When the lanthanum hafnium tantalum oxide LaHfTaO6 (space group P312) is calculated with DFT-PBEsol, the mean electron mass is 1.64 electron masses.
We ran PBE+U on the niobium cobalt oxide NbCo5O8 (space group R-3m) and found that its volume is 11 Å³ per atom.
When B2O3 (space group R-3c) (+1% biaxial strain in the (0001) plane) is calculated with r2SCAN+rVV10, the lattice constant a is 4.403 Å, the lattice constant c is 17.53 Å, the density is 2.357 g/cm³, the mean distance to the nearest neighbour is 1.371 Å, the shortest distance from B to its first shell of neighbours is 1.371 Å and the longest distance from B to its first shell of neighbours is 1.371 Å. In experiments on unstrained B2O3 (amorphous), the density is 1850 kg/m³.
When the barium silicide BaSi2 (space group P6/mmm) (at 1.5 GPa) is calculated with DFT-PBE (remark: without LO-TO splitting), the top optical phonon is 425 cm⁻¹. Experimentally, BaSi2 (orthorhombic, Pnma) has a highest zone-centre phonon of 486 cm⁻¹ (film, Raman microscopy).
When Pb2BiTaO6 (space group P4/mmm) is calculated with DFT-PBE, the volume is 16 Å³ per atom.
We ran rigid-ion Morse (force field) on the zinc zirconium titanium oxide Zn2ZrTiO6 (space group R-3) (100% unlike-species pairs, R-3 ordering) and found that its volume is 11 Å³ per atom.
We ran DFT-PBEsol on In2Al3N2As3 (space group R3m) (at 2 GPa) and found that its volume is 19 Å³ per atom.
When Ag2SiO3 (space group Pmmn) is calculated with DFT-r2SCAN (remark: without LO-TO splitting), the top optical phonon is 1098 cm⁻¹.
When PbVNAs (space group P3m1) is calculated with rev-vdW-DF2, the calculated band gap is 0.0 eV.
When C5Si (space group P3m1) (+0.75% biaxial strain in the (0001) plane) is calculated with DFT-r2SCAN, the volume is 7 Å³ per atom.
When Al3InN4 (space group Pm-3m) (at 9 GPa) is calculated with DFT-r2SCAN (remark: doubtful), the hole mass (harmonic mean over directions) is 0.409 m_e.
We ran DFT-PBE on Mg8S7Se (space group P3m1) (+0.5% uniaxial strain parallel to [1-100]) and found that its lattice constant a is 4.069 Å, its lattice constant c is 26.37 Å, its density is 2.194 g/cm³, its mean distance to the nearest neighbour is 2.471 Å, its shortest distance from Mg to its first shell of neighbours is 2.461 Å and its longest distance from Mg to its first shell of neighbours is 2.595 Å.
When Na2ZnBr4 (space group Pnma) (-1.5% biaxial strain in the (001) plane) is calculated with DFT-r2SCAN, the volume is 29 Å³ per atom. In the lab, unstrained Na2ZnBr4 (Pnma) shows a volume of 29.81 Å³/atom (diffraction).
When WC (space group R3m) is calculated with rev-vdW-DF2, the lattice constant a is 2.953 Å, the lattice constant c is 16.63 Å, the density is 15.53 g/cm³, the mean distance to the nearest neighbour is 2.188 Å, the shortest distance from C to its first shell of neighbours is 2.172 Å and the longest distance from C to its first shell of neighbours is 2.209 Å. As measured, WC (P-6m2) has a density of 15630 kg/m³ (298 K).
When the magnesium phosphide Mg3P2 (space group Pn-3m) (ε_biax = +1.5% in the (111) plane, all other strains zero) is calculated with DFT-PBE, the mean distance to the nearest neighbour is 2.620 Å, the shortest distance from P to its first shell of neighbours is 2.618 Å and the longest distance from P to its first shell of neighbours is 2.644 Å.
When the Co-Cu compound CoCu (space group P-3m1) is calculated with EAM (force field), the volume is 12 Å³ per atom.